At the DD-RSH-CAM level, Mg$_{3}$Te$_{2}$Se (space group Cc) shows a calculated DD-RSH-CAM band gap of 3.88 eV.
According to DFT-r2SCAN, Be in an interstitial position (Be$_{\mathrm{i}}$) in Hf$_{2}$V$_{2}$C$_{3}$ (space group C2/m) has a Be binding energy (one added atom) of -1.46 eV, a relaxation volume of one Be interstitial of 7.3 Å^3 and a total magnetic moment of the cell with one extra Be atom relative to the pristine cell of 0.00 μB.
At the r²SCAN+U level, ZnMnSnO$_{4}$ (210) (space group P4$_{1}$22) shows a surface energy of 1.27 J m-2.
At the DFT-r2SCAN level, A15 niobium stannide (species: H2) shows an energy released on H$_{2}$ uptake of 1.14 eV per molecule and a relative mass taken up as H$_{2}$ in the first step of 0.25 %.
According to DFT-r2SCAN, HfCu$_{6}$Si$_{2}$ (space group P4/mmm) has a lowest E$_{f}$ (antisite pair) of 0.19 eV.
According to DFT-r2SCAN, Ti$_{2}$GeN (space group P6$_{3}$/mmc) has a formation energy of -1.30 eV/atom.
According to DFT-r2SCAN, SrAu$_{5}$Zn (space group I$\bar{4}$m2) has a formation energy of -0.45 eV/atom.
At the r²SCAN+U level, Na$_{3}$BiNi$_{2}$O$_{6}$ (space group C2/m) shows a maximum atomic magnetic moment μ$_{max}$ of 1.70 μB, a magnetisation μ$_{0M}$ of 0.00 T and an energy of the lowest non-ferromagnetic order relative to the ferromagnetic state of -1 meV per magnetic atom. In the lab, it shows an ordered moment of 2.16 μB (for Ni, 2 K, saturation magnetisation per Ni above 8.3 T).
At the DFT-r2SCAN level, CrSnO$_{2}$ (space group R$\bar{3}$m) shows a formation energy of -1.77 eV/atom.
At the r²SCAN+rVV10 level, In$_{5}$As$_{3}$Se$_{3}$ (space group Pmm2) shows a bulk modulus K of 39 GPa.
According to r²SCAN+rVV10, Sc$_{4}$Bi$_{3}$Se (space group Cmmm) (remark: 100% if the elements aren't told apart) has a fractional area of the dominant set of symmetry-equivalent faces on the Wulff polyhedron of 69 %.
At the DFT-r2SCAN level, interstitial Pd (Pd$_{\mathrm{i}}$) in Pd$_{5}$B (space group P2$_{1}$/c) (remark: with the framework broken) shows a Pd binding energy (one added atom) of -3.01 eV.
According to r²SCAN+rVV10, Hg$_{3}$CdTe$_{4}$ (space group P$\bar{4}$3m) has a Wulff shape elongation of 1, an equilibrium crystal shape (ECS) flatness of 1, an average surface energy of the equilibrium crystal shape of 0.25 J m-2 and an E$_{f}$ of a 5 nm nanoparticle of -0.178 eV/atom.
At the DFT-r2SCAN level, Ba$_{3}$In$_{3}$Al$_{2}$ (space group Cmcm) shows a volume of 32.9 Å³/atom.
According to DFT-r2SCAN, a dilute Pd solute in Ir$_{2}$B (space group P6$_{3}$/mmc) has a Pd solution enthalpy of 0.19 eV, an enthalpy of dissolution per Pd atom at saturation of 0.50 eV and a Pd impurity relaxation volume Ω$_{rel}$ of 0.5 Å^3.
At the r²SCAN0 level, Sc$_{8}$MoSi$_{7}$O$_{28}$ (space group Cm) shows a crystallographic density D$_{x}$ of 3.57 g cm⁻³ and an E$_{hull}$ (compound itself excluded from the hull) of 30 meV per atom.